Calculated properties

PET-OMAD-S (machine-learned potential) gives GePb₄Se₄Te in R3m, no. 160 (remark: without LO-TO splitting) a highest zone-center phonon frequency of 161 cm⁻¹.
PET-OMAD-S (machine-learned potential) gives Cd₂Hg₃Te₅ in R3̄m, no. 166 a volume of 27.0 Å³ per atom.
HSE06 gives BiLaO₃ in P3̄m1, no. 164 (fixed YBiO₃ cell) a calculated band gap of 3.56 eV.
MACE-MPA-0 (machine-learned potential) predicts that CoMnV₆ in Cmmm, no. 65 (at p = 10 GPa) has a volume of 12.1 Å³ per atom.
vdW-DF2 predicts that Ba2RuCdO6 in Fm-3m (on the lattice of Ba2RuZnO6) has a net magnetic moment of 0.20 μB per atom.
HSE06 predicts that Cd₄PbS₃Se₂ in Imm2, no. 44 has a formation energy of -0.67 eV per atom.
HSE06 gives Ti2Rh4Ni2B in I4/mmm (+2% uniaxial strain along [110]) a calculated band gap of 0.00 eV.
N12-SX predicts that AuCu₂Li in I4̄m2, no. 119 (+2.4% equibiaxial strain in (110)) has a calculated band gap of 0.00 eV.
r2SCAN gives CuIrMo₄TaW in Pmm2, no. 25 (+1% equibiaxial strain in (010)) a longest distance from Cu to its first shell of neighbours of 2.831 Å and a strain normal to the (010) plane of -0.606 %.
rev-vdW-DF2 gives AuHfIr in Cmcm, no. 63 a volume of 17.6 Å³ per atom.
SevenNet-l3i5 (machine-learned potential) predicts that Cr₂MnO₈Ti in Cm, no. 8 has a volume of 11.8 Å³ per atom.
Stillinger-Weber (force field) predicts that CdHg₅SSe₅ in P3m1, no. 156 has a shear modulus (Hill average) of 21.52 GPa, a Young's modulus (Hill average) of 56.92 GPa, an elastic constant C11 of 83.69 GPa, an elastic constant C12 of 39.65 GPa, an elastic constant C13 of 36.54 GPa and an elastic constant C33 of 88.64 GPa.
Experiment gives TiFeO3 (R-3) a formation enthalpy of -1237 kJ/mol (298 K, Kubaschewski's thermochemical tables). PBEsol gives TiFeO3 in R-3c (remark: not the ground state) a formation energy of -1.93 eV per atom.
PBEsol gives BaCa3S4 in P4/mmm a lowest optical phonon at the zone centre (negative if imaginary) of 59.60 cm⁻¹.
HSE06 gives RuCu3Al6 in P3m1 (+3.6% shear strain between [1-100] and [0001]) a density of states within about 0.2 eV of the Fermi level of 0.169 states/eV per atom, an energy relative to the unstrained cell of 4.651 meV/atom and a shear stress of 2.694 GPa.
N12 gives palladium monosilicide in C2/m, no. 12 (fixed NiSi cell) a density of states within about 0.2 eV of the Fermi level of 0.247 states/eV per atom.